A slab cut parallel to the (111) plane of titanium hydride (≈8 Å thick, H → I substitution at the outermost H sites) was studied in optB86b-vdW, where its density of states N(E) averaged over approximately EF ± 0.2 eV equals 0.473 states/eV per atom.
Within PBEsol, a MgAg2Cd(110) slab [Fm-3m] (d_slab = 9.3 Å) (remark: doubtful) is found to have a density of states N(E) averaged over approximately EF ± 0.2 eV of 0.370 states/eV per atom.
Within PBE, a slab cut parallel to the (100) plane of In6Al (≈12 Å thick, In → Sn substitution at the outermost In sites) (remark: doubtful) is found to have a density of states N(E) averaged over approximately EF ± 0.2 eV of 0.410 states/eV per atom.
a RhCo(10-10) slab [R-3m] (d_slab = 5.3 Å) was studied in LDA, where its density of states N(E) averaged over approximately EF ± 0.2 eV equals 1.800 states/eV per atom, its spin polarization near the Fermi level equals -19.26 % and its largest atomic spin magnetic moment equals 1.774 μ_B.
a L12 TiPt3(111) slab [Pm-3m] (d_slab = 11.3 Å) was studied in PBEsol, where its density of states N(E) averaged over approximately EF ± 0.2 eV equals 0.472 states/eV per atom.
a BaAlSi(11-20) slab [P-6m2] (d_slab = 8.6 Å) was studied in LDA, where its density of states N(E) averaged over approximately EF ± 0.2 eV equals 0.619 states/eV per atom.
As measured, CoFe (Pm-3m) has an ordered moment of 2.9 μB (for Fe). Within WC, B2 CoFe is found to have a density of states N(E) averaged over approximately EF ± 0.2 eV of 0.754 states/eV per atom, a mean Fermi velocity ⟨vF⟩ of 3.751 10⁵ m/s, a spin polarization near the Fermi level of -57.63 % and a largest atomic spin magnetic moment of 2.738 μ_B.
Ge2C3 [R3m] was studied in r2SCAN, where its density of states N(E) averaged over approximately EF ± 0.2 eV equals 0.122 states/eV per atom.
In the lab, Fe3Ge (P63/mmc) shows an ordered moment of 2 μB (hexagonal kagome, Mn3Sn type, for Fe). D019 Fe3Ge [P63/mmc] was studied in PW91, where its density of states N(E) averaged over approximately EF ± 0.2 eV equals 0.657 states/eV per atom, its spin polarization near the Fermi level equals -25.18 % and its largest atomic spin magnetic moment equals 2.111 μ_B.
Within PBEsol, a LiLu2Pt(110) slab [Fm-3m] (d_slab = 7.2 Å) is found to have a density of states N(E) averaged over approximately EF ± 0.2 eV of 0.868 states/eV per atom.
a HfPtGe2(100) slab [Pmn21] (d_slab = 5.7 Å) was studied in r2SCAN (remark: doubtful), where its density of states N(E) averaged over approximately EF ± 0.2 eV equals 0.263 states/eV per atom.
a Fe3Ni2(001) slab [Immm] (d_slab = 13.3 Å) was studied in PBE, where its density of states N(E) averaged over approximately EF ± 0.2 eV equals 0.917 states/eV per atom, its spin polarization near the Fermi level equals -59.27 % and its largest atomic spin magnetic moment equals 2.697 μ_B.
a Ti2Cu(001) slab [I4/mmm] (d_slab = 10.6 Å) was studied in r2SCAN, where its density of states N(E) averaged over approximately EF ± 0.2 eV equals 1.687 states/eV per atom.
an AuCu(11-20) slab [P-6m2] (d_slab = 4.3 Å) was studied in PBEsol+D3(BJ) (remark: doubtful), where its density of states N(E) averaged over approximately EF ± 0.2 eV equals 0.203 states/eV per atom.
Within PBEsol, FeCoNi [P3m1] is found to have a density of states N(E) averaged over approximately EF ± 0.2 eV of 1.260 states/eV per atom, a mean Fermi velocity ⟨vF⟩ of 2.417 10⁵ m/s, a spin polarization near the Fermi level of -61.47 % and a largest atomic spin magnetic moment of 2.347 μ_B.
Within WC, the (001) surface of MnP-type NiSi [Pnma] (14.0 Å film) is found to have a density of states N(E) averaged over approximately EF ± 0.2 eV of 0.405 states/eV per atom.
Within PBE, PdAu [R-3m] (remark: doubtful) is found to have a density of states N(E) averaged over approximately EF ± 0.2 eV of 0.630 states/eV per atom.
a C54 titanium disilicide(100) slab [Fddd] (d_slab = 3.6 Å) was studied in PBEsol, where its density of states N(E) averaged over approximately EF ± 0.2 eV equals 0.645 states/eV per atom.
The (001) surface of Pd2Ni3 [C2/m] (16.4 Å film) was studied in PBEsol, where its density of states N(E) averaged over approximately EF ± 0.2 eV equals 1.671 states/eV per atom, its spin polarization near the Fermi level equals -80.68 % and its largest atomic spin magnetic moment equals 0.881 μ_B.
CoRu [R-3m] was studied in LDA, where its density of states N(E) averaged over approximately EF ± 0.2 eV equals 1.401 states/eV per atom, its mean Fermi velocity ⟨vF⟩ equals 3.997 10⁵ m/s and its largest atomic spin magnetic moment equals 0.000 μ_B.
Within r2SCAN+D3(BJ), a copper disulfide(001) slab [Pa-3] (d_slab = 5.7 Å) is found to have a density of states N(E) averaged over approximately EF ± 0.2 eV of 0.796 states/eV per atom.
Within rev-vdW-DF2, a sheet of Hf2SSe2Te [Cm] (2 layers) (remark: doubtful: differences from other cells or methods may come from unequal k-meshes, smearings or other settings) is found to have a density of states N(E) averaged over approximately EF ± 0.2 eV of 0.098 states/eV per atom.
Within PBE, a tungsten diphosphide(110) slab [C2/m] (d_slab = 11.6 Å) is found to have a density of states N(E) averaged over approximately EF ± 0.2 eV of 0.462 states/eV per atom.
a gamma′-Cu3Al(100) slab (d_slab = 4.2 Å) was studied in PBE, where its density of states N(E) averaged over approximately EF ± 0.2 eV equals 0.458 states/eV per atom.
a Ta2NbGe6(001) slab [C222] (d_slab = 20.4 Å) was studied in PBE, where its density of states N(E) averaged over approximately EF ± 0.2 eV equals 0.571 states/eV per atom.
Within BLYP, a CoAl2(11-20) slab [P-3m1] (d_slab = 4.1 Å) is found to have a density of states N(E) averaged over approximately EF ± 0.2 eV of 0.958 states/eV per atom, a spin polarization near the Fermi level of -44.53 % and a largest atomic spin magnetic moment of 1.401 μ_B.
The (001) surface of In [Im-3m] (13.3 Å film) was studied in PBEsol, where its density of states N(E) averaged over approximately EF ± 0.2 eV equals 0.626 states/eV per atom.
Within r2SCAN, a HfPtSi2(010) slab [Pmc21] (d_slab = 6.8 Å) is found to have a density of states N(E) averaged over approximately EF ± 0.2 eV of 0.640 states/eV per atom.
Within PBEsol, a B2 iron rhodium(110) slab (d_slab = 10.5 Å) is found to have a density of states N(E) averaged over approximately EF ± 0.2 eV of 0.897 states/eV per atom, a spin polarization near the Fermi level of -59.16 % and a largest atomic spin magnetic moment of 3.152 μ_B.
A (10-11) film of Ti2O (about 11 Å thick, with Co for the outermost Ti) was studied in PBE, where its density of states N(E) averaged over approximately EF ± 0.2 eV equals 0.600 states/eV per atom.
The (11-20) surface of HfNbCN [R3m] (7.9 Å film) was studied in LDA (remark: doubtful), where its density of states N(E) averaged over approximately EF ± 0.2 eV equals 0.432 states/eV per atom.
a CoNiAl2(110) slab [P4/mmm] (d_slab = 6.1 Å) was studied in LDA, where its density of states N(E) averaged over approximately EF ± 0.2 eV equals 0.626 states/eV per atom and its largest atomic spin magnetic moment equals 0.002 μ_B.